Task: estimate the DFT (PBE) result for Ni2Cr3CGe3 in P63/mcm.
Answer: magnetic moment per atom 0.25 Bohr magnetons per atom

Task: estimate the DFT (PBE) result for In2GaAl4P7 in Imm2 (+0.5% biaxial strain in the (001) plane).
Answer: first-shell In bond distance (max.) 2.568 Å and relative change in the (001) interplanar spacing -0.489 %

Task: estimate the DFT (r2SCAN) result for PbSi3CGe3 in R3m (at 1.5 GPa).
Answer: relative change in volume ΔV/V0 -1.723 %

Q: What does WC give for MnNi2Zn in Pmmm (+4.5% shear strain between [010] and [100])?
A: The magnetic moment per atom is 1.08 Bohr magnetons per atom.

Task: estimate the DFT (PBEsol) result for K2WCl6 in Fm-3m (at 1 GPa).
Answer: lattice constant a 9.525 Å, mass density 3.650 g/cm³, mean nearest-neighbor separation 2.576 Å and mean distance d_avg of the 6 nearest atoms from the W site 2.350 Å
In experiments on K2WCl6 (K2PtCl6 type, Fm-3m) at ambient pressure, a = 9.88 Å.

Task: estimate the GFN1-xTB (tight binding) result for ordered Sn0.2Si0.8C in P3m1 (+3% uniaxial strain along [1-100], other dimensions held) (remark: doubtful).
Answer: electron band mass 0.75 mₑ

Q: What does SevenNet-0+D3(BJ) (machine-learned potential) give for cubic titanium(IV) oxide in Fm-3m (at 6 GPa)?
A: The mean atomic volume is 9.0 Å3/atom.
Experiment gives TiO2 (P42/mnm) at ambient pressure a volume of 10.41 Å³/atom (diffraction).

Task: estimate the DFT (r2SCAN) result for Ta2O5 (ditantalum pentoxide) in Cm.
Answer: lattice constant a 12.67 Å, b 7.004 Å, c 7.166 Å, mass density 8.153 g/cm³, mean nearest-neighbor separation 1.939 Å and interaxial angle β in the conventional cell 121.9 degrees
When Ta2O5 (rhombic) is measured, the density is 8.2 g/cm³.

Q: What does DFT (LDA) give for K6ZnS4 in P63mc (-1.5% uniaxial strain along [11-20]) (remark: doubtful)?
A: The hole effective mass (harmonic mean over directions) is 1.318 mₑ.

Q: What does DFT (PBE) give for ScGaO3 in R3c (at 10 GPa)?
A: The relative change in volume ΔV/V0 is -5.176 %.

Q: What does DFT (PBEsol) give for Li2ZnO4 in I41/amd?
A: The ΔEf is -0.58 eV atom⁻¹.

Task: estimate the GLLB-SC result for TeBr2 (tellurium(II) bromide) in P42/mnm.
Answer: hole effective mass (harmonic mean over directions) 1.213 mₑ